Within MEAM (force field), MnFe2Co (Cmmm) (under biaxial strain of +3% in the (100) plane) is found to have a volume per atom of 11.9 Å3/atom.
Within DFT-PBEsol, h-tungsten(VI) oxide (P6/mmm) is found to have a volume per atom of 15.1 Å3/atom. Experiment gives it a volume of 14.99 Å³/atom (diffraction).
Within DFT-r2SCAN, TaCo6Ge6 (P6/mmm) is found to have a volume per atom of 12.7 Å3/atom.
Within PET-MAD-S 1.6 (machine-learned potential), In7P4As3 (Cm) is found to have a volume per atom of 26.8 Å3/atom.
AgCu3In2 (Amm2) (under biaxial strain of +1.2% in the (001) plane) was studied in MACE-MPA-0 (machine-learned potential), where its volume per atom equals 16.6 Å3/atom.
Within CHGNet 0.3.0 (machine-learned potential), TiNb3O8 (Immm) (under biaxial strain of -3% in the (001) plane) is found to have a volume per atom of 11.4 Å3/atom.
CaOsO2Se (P4/mmm) (3 GPa) was studied in DFT-PBE, where its volume per atom equals 16.4 Å3/atom.
NaSr2O6Br (Fm-3m) was studied in DFT-PBEsol, where its volume per atom equals 12.4 Å3/atom.
Within PW91, Li2NiZrO4 (C2/m) (uniaxial [010] strain of -2.4%) is found to have a volume per atom of 9.9 Å3/atom.
Within DFT-PBE, PtCuSn2 (P-3m1) is found to have a volume per atom of 20.2 Å3/atom.
ZrWO5 (I4mm) was studied in PET-OMAD-S (machine-learned potential), where its volume per atom equals 19.5 Å3/atom.
Within PET-OMAD-S+D3(BJ) (machine-learned potential), In2AlAsSb2 (Imm2) (+1.2% biaxial strain in the (100) plane) is found to have a volume per atom of 29.7 Å3/atom.
Within DFT-r2SCAN, TaWMo2As4 (Pmm2) is found to have a volume per atom of 16.5 Å3/atom.
HfGeTi2O8 (P2) was studied in DFT-PBE, where its volume per atom equals 12.2 Å3/atom.
beta-manganese pyrovanadate (uniaxial [010] strain of +1.2%) was studied in vdW-DF, where its volume per atom equals 13.2 Å3/atom. In experiments on unstrained Mn2V2O7 (C2/m), the volume is 12.85 Å³/atom (diffraction).
SrAl2ZrO6 (P-3m1) was studied in DFT-PBE, where its volume per atom equals 12.4 Å3/atom.
Al2BN3 (P63mc) was studied in DFT-r2SCAN, where its volume per atom equals 9.0 Å3/atom.
Within DFT-PBEsol, ordered Ge0.5Si2.5N4 (R-3m) (under biaxial strain of +0.75% in the (0001) plane) is found to have a volume per atom of 8.7 Å3/atom.
ZrTi3Si2Ge2 (Pm) (under biaxial strain of -1% in the (001) plane) was studied in PET-OMat-S (machine-learned potential), where its volume per atom equals 16.2 Å3/atom.
Within vdW-DF-cx, MgGeN2 (magnesium germanium nitride) (R3m) is found to have a volume per atom of 12.4 Å3/atom.
C14 HfAl2 (P63/mmc) (under biaxial strain of +3% in the (0001) plane) was studied in DFT-PBEsol, where its volume per atom equals 17.7 Å3/atom.
Within LAK, ordered ZnS0.5Se0.5 (P-4m2) is found to have a volume per atom of 22.0 Å3/atom.
HfNbN2 (Cm) was studied in PET-OMAD-S (machine-learned potential), where its volume per atom equals 11.0 Å3/atom.
Ga3PAs2 (P3m1) (4 GPa) was studied in GFN1-xTB (tight binding), where its volume per atom equals 22.1 Å3/atom.
Within DFT (LDA), NiAuSn8 (C222) (under biaxial strain of -1% in the (001) plane) is found to have a volume per atom of 22.5 Å3/atom.
Within DFT-PBEsol, LaB6 (lanthanum hexaboride) (Pm-3m) is found to have a volume per atom of 10.1 Å3/atom. Experimentally, it has a volume of 10.26 Å³/atom (diffraction).
K2PtC2 (P-3m1) was studied in PET-MAD-S 1.6 (machine-learned potential), where its volume per atom equals 23.5 Å3/atom.
CoNi2Si6 (I4/mmm) was studied in PET-OMat-S (machine-learned potential), where its volume per atom equals 13.0 Å3/atom.
Within CHGNet 0.3.0 (machine-learned potential), orthorhombic MnCoSi is found to have a volume per atom of 11.9 Å3/atom. Experiment gives it a volume of 12.34 Å³/atom (diffraction).
Within MACE-MPA-0 (machine-learned potential), ScInGa2O6 (R3) is found to have a volume per atom of 11.3 Å3/atom.
ordered Ge0.5Si0.5O2 (C2221) was studied in rigid-ion Morse (force field), where its volume per atom equals 18.5 Å3/atom.
Within DFT-PBEsol, NbW (R-3m) is found to have a volume per atom of 16.9 Å3/atom.